Simulation summary

We ran DFT (r2SCAN) on YIn(BO3)2 in R-3 and found that its computed band gap is 4.69 eV.
When MgSiTeO6 in P-31c is calculated with hybrid DFT (HSE06), the computed band gap is 5.41 eV.
When YBi7In8O24 in P1 is calculated with r2SCANh, the computed band gap is 4.09 eV.
When BeCu$_{2}$S$_{4}$Sn in I$\bar{4}$2m, No. 121 is calculated with hybrid DFT (HSE06), the computed band gap is 1.29 eV.
When Hf$_{2}$O$_{5}$Se$_{2}$Y$_{2}$ in I4/mmm, No. 139 is calculated with hybrid DFT (HSE06), the computed band gap is 3.04 eV.
When BaZnP2O7 in P-1 is calculated with HSE06 with spin-orbit coupling, the computed band gap is 6.59 eV.
When AgMg2AlTe4 in I-42m (start: r²SCAN) is calculated with GW (G0W0 from r2SCAN), the computed band gap is 3.18 eV.
We ran hybrid DFT (HSE06) on Ba$_{2}$O$_{8}$Ti$_{3}$ in C2/m, No. 12 and found that its computed band gap is 4.32 eV.
When Mg3CuGa3 in Imm2 is calculated with DFT (r2SCAN), the computed band gap is 0.00 eV.
When cubic O$_{3}$SrTi is calculated with DD-RSH-CAM with spin-orbit coupling, the computed band gap is 4.28 eV. Experiment gives it a band gap of 3.25 eV (perovskite, ellipsometry).
We ran DFT (r2SCAN) on AgO$_{32}$Sn$_{8}$W$_{7}$ in P1, No. 1 and found that its computed band gap is 0.64 eV.
When Bi$_{2}$O$_{5}$Ti in Cmc2$_{1}$, No. 36 is calculated with HSE06 with spin-orbit coupling, the computed band gap is 3.59 eV.